DFT results

| Compound | Space group | Case | Method | Remark | Result | measured |
|---|---|---|---|---|---|---|
| CrNbO4 | Cmmm | - | PBEsol | - | volume 10.6 Å³/atom | - |
| SnGeC14 | P-4m2 | +0.5% (001) biaxial strain | PBE | - | lowest optical phonon at the zone centre (negative if imaginary) 219.0 cm⁻¹; mean electronic relative permittivity 7.144 | - |
| CdZn6O7 (cadmium zinc oxide) | Imm2 | - | PBE | - | formation energy -1.36 eV/atom | - |
| intermetallic IrCuAl3 | P3m1 | biaxially strained by -3.6% in the (10-10) plane, cell otherwise fixed | PBEsol | - | calculated band gap 0.00 eV | - |
| GaAl2Sb2As | P3m1 | +3% (10-10) biaxial strain | PBE | - | volume 29.0 Å³/atom | - |
| RbKFeO2 | P212121 | - | r2SCAN | - | largest spin moment on one atom 3.510 μB | - |
| Sn2Ge2SSe3 | Pm | - | r²SCAN+rVV10 | - | mean electron effective mass 0.32 m_e | - |
| NaCrO2 (sodium chromium oxide) | C2/m | - | PBE | - | volume 10.4 Å³/atom | - |
| Al5InAs6 (aluminum indium arsenide) | Cm | - | PBEsol | - | formation energy -0.39 eV/atom | - |
| GdCo9Ge4 (gadolinium cobalt germanide) | I4/mcm | - | PBE+U | - | formation energy -0.25 eV/atom | - |
| intermetallic Fe3Co2Mn | P-3m1 | - | PBE | - | net magnetic moment 2.17 μB/atom | - |
| λ-MnO2 | - | - | PBEsol | - | net magnetic moment 1.00 μB/atom | - |
| Sn3SeTe2 | P-3m1 | -1.5% (0001) biaxial strain | PBEsol | - | energy relative to the unstrained cell 3.103 meV/atom; mean in-plane stress, positive in tension -1.136 GPa | - |
| rock-salt BaTe | Fm-3m | -1.2% uniaxial strain along [001] | PBE | without LO-TO splitting | highest zone-center phonon frequency 98 cm-1 | - |
| SrAl2HfO6 (strontium aluminum hafnium oxide) | R32 | external pressure of 16 GPa | r2SCAN | doubtful | hole mass (harmonic mean over directions) 1.104 m_e | - |
| matlockite-type BaFBr | P4/nmm | - | PET-OMat-S (machine-learned potential) | - | volume 26.5 Å³/atom | volume = 25.20 Å³/atom (diffraction) |
| intermetallic CoRu | Pmm2 | - | PBEsol | - | net magnetic moment 0.23 μB/atom | - |
| intermetallic AuCu3Sn4 | P2/m | -0.8% (001) biaxial strain | SevenNet-0 (machine-learned potential) | - | energy relative to the unstrained cell 0.541 meV/atom; mean in-plane stress, positive in tension -0.538 GPa | - |
| LaPd2P2 (lanthanum palladium phosphide) | I4/mmm | +2.4% (001) biaxial strain | r2SCAN | - | density of states within about 0.2 eV of the Fermi level 0.303 states/eV per atom; energy relative to the unstrained cell 9.963 meV/atom; mean in-plane stress, positive in tension 3.695 GPa | - |
| Hf2TaNbC4 (hafnium tantalum niobium carbide) | C2/m | - | MACE-MPA-0 (machine-learned potential) | - | volume 11.8 Å³/atom | - |
| CaAl2ZrO6 | R32 | - | SCAN | - | hole mass (harmonic mean over directions) 1.011 m_e | - |
| GeSi4C | P3m1 | - | r2SCAN | - | formation energy 0.29 eV/atom | - |
| YAgSTe | Pmm2 | - | r2SCAN | - | longest distance from Ag to its first shell of neighbours 2.898 Å | - |
| intermetallic CoPd | R-3m | uniaxially strained by +1.5% along [0001] | PBE | - | density of states within about 0.2 eV of the Fermi level 1.171 states/eV per atom; mean Fermi velocity 3.402 10⁵ m/s; spin polarisation near the Fermi level -74.79 %; largest spin moment on one atom 1.930 μB; energy relative to the unstrained cell 2.554 meV/atom; uniaxial stress, positive in tension 4.120 GPa | unstrained CoPd (phase not stated): ordered moment = 2 μB (for Co, neutron diffraction) |
| Na2H4NiSe2O10 | P-1 | - | mBJ | - | calculated band gap 5.08 eV | - |
| AlSb (aluminum antimonide) | Cmcm | - | PBEsol | - | density of states within about 0.4 eV of the Fermi level 0.324 states/eV per atom | - |
| HfTi3N4 | Cmmm | +2% biaxial strain in the (001) plane, other dimensions held | LDA (VWN) | - | calculated band gap 0.00 eV | - |
| As | Cmce | - | RPBE | - | density of states within about 0.4 eV of the Fermi level 0.102 states/eV per atom | - |
| ZnBi2TiO6 | R3 | - | PBE | doubtful | hole mass (harmonic mean over directions) 1.524 m_e | - |
| WV5N6 (tungsten vanadium nitride) | C2/m | - | PBE | - | density of states within about 0.4 eV of the Fermi level 0.446 states/eV per atom | - |
| Cd7ZnS4Te4 | R3m | - | PET-OMat-S (machine-learned potential) | - | bulk modulus 42 GPa | - |
| Li2Fe2PAs | P4mm | biaxially strained by +3% in the (110) plane, cell otherwise fixed | r2SCAN | - | density of states within about 0.2 eV of the Fermi level 0.506 states/eV per atom | - |